{"compound": "In4AlP3Sb2", "space_group": "I-4m2", "system": "Te substituting for Sb, 1 in 6", "method": "HSE06", "remark": "doubtful: the k-mesh, or the interpolation on it, may be too coarse", "computed largest gap near EF [eV]": 0.784}
{"compound": "B₄N₃P", "space_group": "Amm2", "method": "LDA", "computed largest gap near EF [eV]": 0.437, "computed gap between the highest occupied and lowest unoccupied levels [eV]": 0.437}
{"compound": "α-SnS", "space_group": "Pnma", "method": "r²SCANh", "computed largest gap near EF [eV]": 1.567, "computed gap between the highest occupied and lowest unoccupied levels [eV]": 1.567, "measured": "band gap = 1.1 eV (orthorhombic, approximate)"}
{"compound": "SrMg₂CrN₄", "space_group": "Pmn2₁", "system": "S at the N position (site 1 of 3), 1 in 16", "method": "HSE06", "computed largest gap near EF [eV]": 2.006, "computed gap between the highest occupied and lowest unoccupied levels [eV]": 2.006, "total magnetization of the cell [μ_B]": 1, "maximum local spin moment [μ_B]": 0.844}
{"compound": "Al₈As₇Sb", "space_group": "Cm", "system": "neutral interstitial Al, 48-atom cell", "method": "AM05", "computed largest gap near EF [eV]": 0.791, "computed gap between the highest occupied and lowest unoccupied levels [eV]": 0.000}
{"compound": "monoclinic indium germanate", "system": "Pt at the Ge position, 1 in 6", "method": "PBEsol", "computed largest gap near EF [eV]": 0.656, "computed gap between the highest occupied and lowest unoccupied levels [eV]": 0.656, "measured": "undoped In2Ge2O7 (C2/m): band gap = 4.43 eV"}
{"compound": "M'-type lutetium tantalate", "method": "SCAN0", "computed largest gap near EF [eV]": 6.740, "computed gap between the highest occupied and lowest unoccupied levels [eV]": 6.740}
{"compound": "Pt3Se4Te2", "system": "neutral Se vacancy (site 1 of 4) in a sheet, 27-atom cell", "method": "HISS", "computed largest gap near EF [eV]": 0.200, "computed gap between the highest occupied and lowest unoccupied levels [eV]": 0.066}
{"compound": "Ga₃Al₃P₂As₄", "space_group": "Pm", "system": "Te at the As position (site 4 of 4), 1 in 8", "method": "rSCAN", "computed largest gap near EF [eV]": 1.416, "computed gap between the highest occupied and lowest unoccupied levels [eV]": 0.000}
{"compound": "SrB2PtO6", "space_group": "R-3", "system": "Ge substituting for B, 12.5% Ge", "method": "r²SCAN", "computed largest gap near EF [eV]": 1.851, "computed gap between the highest occupied and lowest unoccupied levels [eV]": 0.000}
{"compound": "RbInBiH", "space_group": "R3m", "method": "r²SCAN0", "computed largest gap near EF [eV]": 1.271, "computed gap between the highest occupied and lowest unoccupied levels [eV]": 1.271}
{"compound": "Al₃NP₂", "space_group": "P3m1", "system": "neutral P monovacancy (site 1 of 4), 48-atom cell", "method": "TM", "computed largest gap near EF [eV]": 0.386, "computed gap between the highest occupied and lowest unoccupied levels [eV]": 0.000}
{"compound": "InCrGaF₆", "space_group": "C2", "method": "PBEsol", "computed largest gap near EF [eV]": 0.949, "computed gap between the highest occupied and lowest unoccupied levels [eV]": 0.949}
{"compound": "alpha-cristobalite GeO2", "space_group": "P41212", "method": "r²SCAN", "computed largest gap near EF [eV]": 4.076, "computed gap between the highest occupied and lowest unoccupied levels [eV]": 4.076, "measured": "GeO2 (rutile, P42/mnm): band gap = 4.68 eV"}
{"compound": "ZnTiN₂ (zinc titanium nitride)", "space_group": "I-42d", "system": "neutral Zn on the N site, 40-atom cell", "method": "AM05", "computed largest gap near EF [eV]": 1.596, "computed gap between the highest occupied and lowest unoccupied levels [eV]": 0.000}
{"compound": "Ga₂Se₂Te", "space_group": "I4₁md", "system": "Al at the Ga position, 1 in 12", "method": "HSE06", "computed largest gap near EF [eV]": 2.604, "computed gap between the highest occupied and lowest unoccupied levels [eV]": 2.604}
{"compound": "RbUO3", "space_group": "Pm-3m", "method": "HSE06", "remark": "doubtful", "computed largest gap near EF [eV]": 3.401}
{"compound": "MgMnBi2S4Cl2", "space_group": "C2/m", "system": "neutral S vacancy (4-fold site), 30-atom cell", "method": "DD-r²SCANH", "remark": "not the ground state", "computed largest gap near EF [eV]": 1.792, "computed gap between the highest occupied and lowest unoccupied levels [eV]": 1.792, "total magnetization of the cell [μ_B]": 15, "maximum local spin moment [μ_B]": 4.532}
{"compound": "Cd5S2Se3", "space_group": "I-4m2", "system": "neutral S vacancy, 30-atom cell", "method": "HSE06", "computed largest gap near EF [eV]": 1.835, "computed gap between the highest occupied and lowest unoccupied levels [eV]": 1.835}
{"compound": "Cu₂BiInSe₄", "space_group": "I-42m", "method": "optB86b-vdW", "computed largest gap near EF [eV]": 0.667, "computed gap between the highest occupied and lowest unoccupied levels [eV]": 0.667}
{"compound": "Ag₂ZnGeTe₄", "space_group": "I-4", "system": "Si at the Ge position, 1 in 4", "method": "r²SCAN+rVV10", "computed largest gap near EF [eV]": 0.535, "computed gap between the highest occupied and lowest unoccupied levels [eV]": 0.535}
{"compound": "Zn₃Se₂Te", "space_group": "C222", "system": "neutral Zn monovacancy (next to 3 Se and 1 Te), 24-atom cell", "method": "HSE06", "remark": "doubtful: the run may have ended in a false, metastable or unconverged electronic or spin state", "computed largest gap near EF [eV]": 2.019, "computed gap between the highest occupied and lowest unoccupied levels [eV]": 0.000}
{"compound": "BeCdZn₂S₄", "space_group": "R3m", "system": "neutral Cu at an interstitial site, 32-atom cell", "method": "HSE06", "computed largest gap near EF [eV]": 2.145, "computed gap between the highest occupied and lowest unoccupied levels [eV]": 0.000}
{"compound": "Sc5In3N8", "space_group": "Amm2", "method": "HSE06", "computed largest gap near EF [eV]": 2.238, "computed gap between the highest occupied and lowest unoccupied levels [eV]": 2.238}
{"compound": "CaV2O5", "space_group": "Pmmn", "system": "Ce substituting for V, 1 in 8", "method": "HSE06", "remark": "doubtful", "computed largest gap near EF [eV]": 2.823}
{"compound": "InGaPAs", "space_group": "P2", "system": "neutral P vacancy (site 1 of 2), 24-atom cell", "method": "DD-r²SCANH", "remark": "doubtful: the run may have ended in a false, metastable or unconverged electronic or spin state", "computed largest gap near EF [eV]": 0.607, "computed gap between the highest occupied and lowest unoccupied levels [eV]": 0.000, "total magnetization of the cell [μ_B]": 0.000, "maximum local spin moment [μ_B]": 0.000}
{"compound": "Cd₅Zn₂STe₆", "space_group": "P1", "system": "neutral interstitial S, 28-atom cell", "method": "HSE06", "computed largest gap near EF [eV]": 1.405, "computed gap between the highest occupied and lowest unoccupied levels [eV]": 1.405}
{"compound": "1T-titanium disulfide", "system": "Lu at the Ti position, 1 in 9", "method": "r²SCAN+rVV10", "computed largest gap near EF [eV]": 0.296, "computed gap between the highest occupied and lowest unoccupied levels [eV]": 0.000, "measured": "TiS2 (P-3m1): band gap = 0.3 eV (give or take 0.1, an indirect gap, at an unstated temperature, by angle-resolved photoemission, on a nearly stoichiometric sample)"}
{"compound": "pyrochlore calcium pyrotantalate", "method": "DD-RSH-CAM", "computed largest gap near EF [eV]": 4.884, "computed gap between the highest occupied and lowest unoccupied levels [eV]": 4.884}
{"compound": "scheelite scandium vanadate", "method": "HSE12s", "computed largest gap near EF [eV]": 4.272, "computed gap between the highest occupied and lowest unoccupied levels [eV]": 4.272, "measured": "ScVO4 (I41/amd): optical gap = 3.49 eV (77 K, lowest band of the luminescence excitation spectrum)"}
{"compound": "hexagonal perovskite barium nickelate", "method": "HISS", "computed largest gap near EF [eV]": 4.016, "computed gap between the highest occupied and lowest unoccupied levels [eV]": 4.016}
{"compound": "TiSn₄S₂Se₈", "space_group": "P3m1", "system": "neutral S on the Se site (site 2 of 8), 60-atom cell", "method": "HSE06+D3(BJ)", "remark": "doubtful: the cells may differ in a second way, such as a distortion that only some of them made, so their differences needn't come from the stated change", "computed largest gap near EF [eV]": 0.832, "computed gap between the highest occupied and lowest unoccupied levels [eV]": 0.832}